First-principles data

Q: What does PBE0 give for MgCdZnO3 in P3m1 (+1.5% uniaxial strain along [1-100])?
A: The calculated VBM–CBM gap is 3.17 eV.

Q: What does GW (G₀W₀@PBE) give for ScGaAl₂N₄ in P4mm, No. 99 (under uniaxial strain of -3% in the [100] direction)?
A: The calculated VBM–CBM gap is 1.63 eV.

Q: What does PBEsol give for InGa4Sb5 in R3m?
A: The calculated VBM–CBM gap is 0.00 eV.

Measurements on GaN (phase not stated) find a band gap of 3.5 eV (2 K, unstrained, undoped, free-exciton photoluminescence).
Task: estimate the GW (G₀W₀@PBE) result for GaN in Fmm2.
Answer: calculated VBM–CBM gap 1.67 eV

Experimentally, GeS2 (phase not stated) has a band gap of 3.4 eV.
Task: estimate the HSE06+D3(BJ) result for GeS₂ in Ibam, No. 72.
Answer: calculated VBM–CBM gap 3.07 eV

Task: estimate the r2SCAN result for WMoP₂As₂ in Cm, No. 8 (under biaxial strain of +2% in the (100) plane).
Answer: calculated VBM–CBM gap 0.00 eV

Q: What does r²SCANh give for LuIn₂GaO₆ in R3, No. 146?
A: The calculated VBM–CBM gap is 3.85 eV.

Task: estimate the PW91 result for NaLuAl4 in Pm (on the lattice of NaScAl4).
Answer: calculated VBM–CBM gap 0.00 eV

Task: estimate the optB88-vdW result for Cu2InGaO4 in P-3m1 (+1.5% shear strain between [11-20] and [1-100]).
Answer: calculated VBM–CBM gap 0.37 eV

Task: estimate the TPSS result for TaNbW2C2N2 in Pmm2.
Answer: calculated VBM–CBM gap 0.00 eV

Task: estimate the PBEsol result for BaCaTi₂O₆ in Pm, No. 6 (at a pressure of 8 GPa).
Answer: calculated VBM–CBM gap 1.99 eV

Q: What does MS2 give for Ta₃Nb₄P₇ in C2/m, No. 12?
A: The calculated VBM–CBM gap is 0.00 eV.

Task: estimate the r2SCAN result for ordered Mg₀.₂Cd₀.₈Ag in P4/mmm, No. 123 (under biaxial strain of -3% in the (110) plane).
Answer: calculated VBM–CBM gap 0.00 eV

Q: What does HSE06 give for ZnCdC2O6 in R-3?
A: The calculated VBM–CBM gap is 5.38 eV.

Task: estimate the PBE result for Sr₂ZrRuO₆ in Pmna, No. 53.
Answer: calculated VBM–CBM gap 0.00 eV

When Mg0.5Zn0.5O (alloy) is measured, the band gap is 4.5 eV (film, metastable solid solution).
Task: estimate the PBEsol result for MgZnO2 in Pmn21 (at 5 GPa).
Answer: calculated VBM–CBM gap 1.87 eV

Measurements on Si3N4 (amorphous) find a band gap of 5.0 eV (298 K).
Task: estimate the r2SCAN result for willemite-II Si3N4 in I-43d.
Answer: calculated VBM–CBM gap 4.64 eV

Task: estimate the PBEsol result for Ti₄CN in I-4m2, No. 119 (under biaxial strain of +0.5% in the (001) plane).
Answer: calculated VBM–CBM gap 0.00 eV

In the lab, SnS2 (P-3m1) shows a band gap of 2.28 eV (single crystal, p-type, halogen-free vapor transport, 5% excess sulfur).
Task: estimate the HSE06@PBE result for 2H-SnS₂ (under uniaxial strain of -3.6% in the [1-100] direction, other dimensions fixed).
Answer: calculated VBM–CBM gap 1.92 eV

Task: estimate the PBE result for inverse spinel Mg2SnO4 in Imma.
Answer: calculated VBM–CBM gap 2.58 eV

Q: What does rSCAN give for hexagonal WN in P-6m2, No. 187?
A: The calculated VBM–CBM gap is 0.00 eV.

Experimentally, NaBr (Fm-3m) has an optical gap of 6.7 eV (lowest absorption peak).
Task: estimate the GW (G₀W₀@PBE) result for B2 NaBr.
Answer: calculated VBM–CBM gap 5.29 eV

In the lab, ThS (Fm-3m) shows a band gap of 0 eV (a metal, no gap).
Q: What does r2SCAN give for rock-salt ThS?
A: The calculated VBM–CBM gap is 0.00 eV.

Q: What does LAK give for ordered Si₀.₅Ge₀.₄Sn₀.₁ in R3m, No. 160?
A: The calculated VBM–CBM gap is 0.16 eV.